First-principles data

Calculations on Pt7Zn (Fm-3m) with GFN1-xTB (tight binding) (remark: without LO-TO splitting) yield a top zone-centre optical mode of 168 cm-1.
With DFT (PBEsol), we obtain for Y<sub>2</sub>NiSi (Amm2) (at the lattice parameters of Y<sub>2</sub>IrSi) a computed energy gap of 0.0 eV.
Calculations on HgZnSe<sub>2</sub> (R3m) with HSE06 hybrid DFT yield a formation energy of -0.6 eV per atom.
With r2SCAN meta-GGA, we obtain for ScAgS<sub>2</sub> (C2) a m<sub>e</sub>* of 0.73 m_e.
Calculations on Mn<sub>2</sub>InC<sub>2</sub> (Cmmm) with r2SCAN meta-GGA (remark: not the ground state) yield a density of states within about 0.2 eV of the Fermi energy of 0.349 states/eV per atom, a spin polarization near the Fermi level of 9.39 % and a maximum site-projected spin moment of 3.666 μB.
With DFT (PBEsol), we obtain for Y<sub>2</sub>Ni<sub>2</sub>Te (P-6m2) a V/N of 21 Å^3/atom.
Experimentally, WS2 (R3m) at ambient pressure has a volume of 17.74 Å³/atom (diffraction). Calculations on rhombohedral WS<sub>2</sub> (at 6 GPa) with MACE-MPA-0+D3(BJ) (machine-learned potential) yield a V/N of 16 Å^3/atom.
With HSE06 hybrid DFT, we obtain for NaAlPH (P63mc) (at 10 GPa) a computed energy gap of 2.7 eV.
In the lab, KCuC2 (P42/mmc) shows a highest zone-centre phonon of 1959 cm⁻¹ (powder, Raman). Calculations on KCuC<sub>2</sub> (P4/mmm) with HISS+SOC (remark: without LO-TO splitting) yield a top zone-centre optical mode of 2097 cm-1.
Calculations on Sr<sub>2</sub>Cu<sub>2</sub>Ag (Immm) with DFT (PBEsol) (remark: without LO-TO splitting) yield a top zone-centre optical mode of 160 cm-1.
With PET-MAD-S 1.6 (machine-learned potential), we obtain for In<sub>3</sub>Al<sub>2</sub>SbS<sub>6</sub> (C2/m) (remark: without LO-TO splitting) a top zone-centre optical mode of 345 cm-1.
Calculations on Rb2NaInF6 (I4/m) with PET-MAD-S 1.6 (machine-learned potential) (remark: doubtful) yield a single-crystal elastic constant C44 of 20.32 GPa, a Voigt-Reuss-Hill Poisson ratio ν<sub>VRH</sub> of 0.271, an aggregate compressional wave velocity V<sub>P</sub> of 4.170 km/s, a transverse acoustic velocity v<sub>T</sub> in polycrystalline form of 2.338 km/s and a Debye temperature from elastic wave velocities of 306.1 K.
With r2SCAN+D4, we obtain for SiC2N4 (Pn-3m) (at 1 GPa) (remark: without LO-TO splitting) a top zone-centre optical mode of 2484 cm-1.
Calculations on TiTa<sub>2</sub>W<sub>3</sub> (P4/mmm) with r2SCAN+SOC yield a V/N of 17 Å^3/atom.
Calculations on Y2Sb (P4/nmm) with optB88-vdW yield a density of states within about 0.2 eV of the Fermi energy of 0.802 states/eV per atom.
With r2SCAN+D3(BJ)-ATM, we obtain for Ga<sub>3</sub>AlP<sub>2</sub>Sb<sub>2</sub> (Amm2) (remark: doubtful: it includes the strain energy of another functional's geometry) a formation energy of -0.3 eV per atom.
Calculations on SrAg<sub>2</sub>GeS<sub>3</sub>Se (P1) with DFT (PBEsol) yield a G<sub>H</sub> of 16.51 GPa, a Young's modulus (Voigt–Reuss–Hill average) of 44.38 GPa, a Voigt-Reuss-Hill Poisson ratio ν<sub>VRH</sub> of 0.344, an aggregate compressional wave velocity V<sub>P</sub> of 3.694 km/s, a transverse acoustic velocity v<sub>T</sub> in polycrystalline form of 1.800 km/s and a Debye temperature from elastic wave velocities of 213.4 K.
With PBEsol on HSE06 bands + SOC, we obtain for Sc<sub>3</sub>InN<sub>4</sub> (Pmmm) an electron mobility (directional average, 300 K) of 380.7 cm² V⁻¹ s⁻¹, an average in-plane electron mobility at 300 K (strain plane) of 519.7 cm² V⁻¹ s⁻¹, a mobility of electrons along the normal to the strained plane at T = 300 K of 102.7 cm² V⁻¹ s⁻¹, a hole mobility μ<sub>h</sub> at 300 K (averaged over directions) of 153.0 cm² V⁻¹ s⁻¹ and an average hole drift mobility in the plane of strain at 300 K of 130.8 cm² V⁻¹ s⁻¹.
Calculations on Ba<sub>3</sub>Li<sub>2</sub>Zn (P4/mmm) with HISS+SOC yield a V/N of 41 Å^3/atom.
Calculations on SnGe<sub>3</sub> (P-4m2) ((001) biaxial strain, ε = +0.5%) with r2SCAN meta-GGA yield a density of states within about 0.2 eV of the Fermi energy of 0.035 states/eV per atom, an E(ε) − E(0) of 0.346 meV per atom and a ⟨σ<sub>∥</sub>⟩ (tension positive) of 0.536 GPa.
With TM, we obtain for Ca2LaAlO (P4/mmm) a density of states within about 0.4 eV of the Fermi energy of 0.341 states/eV per atom.
Calculations on Fe<sub>7</sub>Al<sub>2</sub> (P-3m1) (at 3 GPa) with r2SCAN meta-GGA yield a softest optical mode frequency at q = 0 (negative if unstable) of 125.4 cm-1.
Measurements on CaZn2P2 (P-3m1) find a volume of 19.31 Å³/atom (diffraction). With HSE06 hybrid DFT, we obtain for CaZn<sub>2</sub>P<sub>2</sub> (P-3m1) a V/N of 19 Å^3/atom.
With optB88-vdW, we obtain for Mg<sub>2</sub>CaBN<sub>3</sub> (P6<sub>3</sub>/mmc) a density of states within about 0.4 eV of the Fermi energy of 0.210 states/eV per atom.
With PET-OMat-S (machine-learned potential), we obtain for Fe<sub>6</sub>Al<sub>3</sub>VSi<sub>2</sub> (Cmmm) ([001] axis strained uniaxially by +1.6%) (remark: without LO-TO splitting) a top zone-centre optical mode of 379 cm-1.
With MACE-MPA-0 (machine-learned potential), we obtain for TiAu<sub>2</sub> (I4/mmm) a softest optical mode frequency at q = 0 (negative if unstable) of 113.9 cm-1.
With PBEsol+DMFT, we obtain for CoNi<sub>8</sub> (I4/mmm) a largest long-lived d-shell local moment in the paramagnetic state of 1.306 μB, a largest instantaneous d-electron local moment of 1.755 μB and a QP mass enhancement of 2.446.
With r2SCAN meta-GGA, we obtain for BaCaCu2Ag2 (P-3m1) a V/N of 24 Å^3/atom.
Calculations on PbZrO3 (Cm) with DFT (PBEsol) yield a mean nearest-neighbour (NN) distance of zirconium for a coordination number of 6 of 2.101 Å.
With MACE-MPA-0 (machine-learned potential), we obtain for HfZr2Ru3 (P4/mmm) (-4.5% uniaxial strain along [001], other dimensions held) an E(ε) − E(0) of 40.84 meV per atom and a uniaxial tensile stress (negative in compression) of -17.48 GPa.
Calculations on CaMg<sub>5</sub>P<sub>4</sub> (P-3m1) with rSCAN yield a V/N of 20 Å^3/atom.
In the lab, MoP (P-6m2) shows a volume of 14.35 Å³/atom (diffraction). Calculations on WC-type MoP with optB88-vdW yield a V/N of 15 Å^3/atom.